Calculated properties

orthorhombic Na2AgCl3 (Immm), -1% biaxial strain parallel to (001) / HSE / longest distance from Cl to its first shell of neighbours: 2.831 Å / strain normal to the (001) plane: 0.957 %
cubic Cr2Co (Fd-3m), -0.5% biaxial strain parallel to (111) / PET-MAD-S 1.6 (machine-learned potential) / lowest optical phonon at the zone centre (negative if imaginary): 140.3 cm⁻¹
Pb2Sn2S3Se (R-3m), -4.5% uniaxial strain along [0001] / r²SCAN / lowest optical phonon at the zone centre (negative if imaginary): -59.74 cm⁻¹
Sb2S2Se (R3m) / v2-sregTM / calculated band gap: 0.43 eV; vs measured: Sb2S2Se (alloy, Pnma): band gap 1.42 eV (film, optical transmission)
tetragonal NaAg4Br5 (I4/mmm), +1.6% biaxial strain parallel to (001) / r²SCAN (remark: without LO-TO splitting) / highest zone-center phonon: 171 cm⁻¹
CsNa4Cl5 (Immm) / r²SCAN / density: 2.482 g/cm³ / mean distance to the nearest neighbour: 2.813 Å / lattice constant a: 4.061 Å / lattice constant b: 6.276 Å / lattice constant c: 21.11 Å / mean distance from the Na site to its 6 nearest neighbours: 2.945 Å
Ag2Ga2SeSTe2 (C2) / PBE0+SOC / lowest optical phonon at the zone centre (negative if imaginary): 29.29 cm⁻¹
orthorhombic Fr2CuAgO4 (Amm2), [100] axis strained uniaxially by +3% / HSE (remark: doubtful: two programs disagree under PBEsol) / lattice constant b: 5.479 Å / mean transverse strain: -0.678 %
ScO (P63/mmc) / r²SCAN / volume: 11.1 Å³ per atom
tetragonal ordered Rb0.25K0.75AgSe (I4mm) / GGA-PBEsol / formation energy: -0.64 eV per atom
hexagonal LaPdSn (P-62m) / MS1 (remark: doubtful: it includes the strain energy of another functional's geometry) / formation energy: -1.03 eV per atom
monoclinic WP2 (C2/m), [100] axis strained uniaxially by +1.5% / HSEsol / calculated band gap: 0.00 eV; vs measured: unstrained WP2 (Cmc21): band gap 0 eV (a metal, no gap)